First-principles data

compound; symmetry; case; method; remark; calculated electronic band gap [eV]; measured
Sc3GeC; Pm-3m; -; PBEsol; -; 0.00; -
magnesium cadmium sulfide MgCd2S3; Immm; -; HSE06; -; 1.66; -
ZnGeO3; Amm2; +3% uniaxial strain along [010], other dimensions held; HSEsol; -; 3.12; -
h-BN; P63/mmc; shear strain of +1.5% between the [0001] and [1-100] directions; DD-PBE0; -; 6.35; unstrained BN (hexagonal, P63/mmc): band gap = 6.4 eV (approximate)
tantalum silicide TaSi2; Fddd; -; HISS; -; 0.00; TaSi2 (P6422): band gap = 0 eV (a metal, no gap)
hexagonal Ga2S3; -; -; GW (G0W0@PBEsol); -; 3.05; Ga2S3 (Cc): band gap = 3.2 eV
CoPt3 intermetallic; C2/m; +2.4% isotropic strain within the (001) plane; HSE12s; -; 0.00; -
YClBr2; C2/m; -; mBEEF; -; 4.76; -
3R-MoS2; R3m; -; B1WC; -; 1.64; -
HfVW intermetallic; P3m1; -; HSE06; -; 0.00; -
zinc gallium tin nitride ZnGa2SnN4; Pmm2; -; TASK; -; 0.67; -
yttrium aluminum nitride YAlN2; P3m1; -1.5% biaxial strain parallel to (10-10), zero out-of-plane strain; MGGAC; -; 2.60; -
Ti2SbP; P63/mmc; -; HSE06; -; 0.00; -
BaPbF6; R-3; +4.5% shear strain between [1-100] and [0001]; PBEsol+D3; -; 3.23; -
barium indium oxide Ba3In2O6; I4/mmm; +1% strain applied along the [110] axis; r²SCAN50; -; 5.11; unstrained Ba3In2O6 (tetragonal, I4/mmm): band gap = 2.8 eV (powder)
CuAl3As2Te2; P-4m2; with the lattice vectors of CuGa3As2Te2; PBEsol; -; 0.74; -
MnAg2AuS4; I-42m; +1% biaxial strain in the (001) plane; PBEsol; -; 0.00; -
nickel copper antimonide NiCuSb2; P-3m1; -2% isotropic strain within the (11-20) plane; PBEsol; -; 0.00; -
orthorhombic LaLuO3; -; +2% strain applied along the [100] axis; HSEsol; -; 6.18; LaLuO3 (Pnma): optical gap = 5.6 eV (at an unstated temperature, on a single crystal)
Al2TeSe4; I4/m; -; r²SCANh; -; 2.26; -
cadmium magnesium zinc telluride Cd2Mg3ZnTe6; P1; -; LDA; -; 1.40; -
GeSi6C; P3m1; with the lattice vectors of SnSi6C; v2-sregTM; -; 0.00; -
cubic Ba2CaWO6; -; -; QSGW; -; 5.43; Ba2CaWO6 (I4/m): band gap = 3.6 eV (powder, diffuse reflectance)
barium strontium calcium telluride BaSr2CaTe4; Cmmm; -; HSE06; -; 2.32; -
GeHfO4; P21/c; -; r²SCAN+D3(BJ)-ATM; -; 3.37; -
SiGe; R3m; -; HSE06; -; 1.10; Si0.5Ge0.5 (alloy, amorphous): optical gap = 1.43 eV (film, hydrogenated a-Si,Ge:H, about 50 at.% Ge, magnetron sputtered, Tauc plot)
cubic CaSiO3 perovskite; Pm-3m; +2% uniaxial strain along [001]; HSE06; -; 5.71; -
LuCo2BGe; I4mm; on the lattice of LaCo2BGe; HSE06; -; 0.00; -
Zn6S5Te; Cm; uniaxial ε_[010] = +2%, ε⊥ = 0; HSE06; -; 1.87; -
yttrium gallium copper oxide Y2GaCu3O6; C2/m; -; PBEsol; doubtful: it relaxed to a cell whose proportions differ from the given one's by over 8%; 2.05; -
BaTi2N3; Immm; -; r²SCAN+SOC; -; 0.00; -
InGa3Te3S; P3m1; at 0.5 GPa; HSE06+D3; -; 1.23; -